Calculated properties

DFT (r2SCAN) gives BaPdPo [P63/mmc] a heat of formation of -1.17 eV/atom.

DFT (PBE) gives CePt3 [Pm-3m] a cell volume per atom of 18.1 A^3/atom.

DFT (r2SCAN) predicts that Lu3SnN [Pm-3m] has a cell volume per atom of 20.0 A^3/atom.

hybrid DFT (HSE06) gives Ba2ZrSnO6 [P4/mmm] a theoretical bandgap energy of 3.94 eV. Measurements on BaZr0.5Sn0.5O3 (alloy, Pm-3m) find a band gap of 4.2 eV (UV-vis diffuse reflectance at room temperature).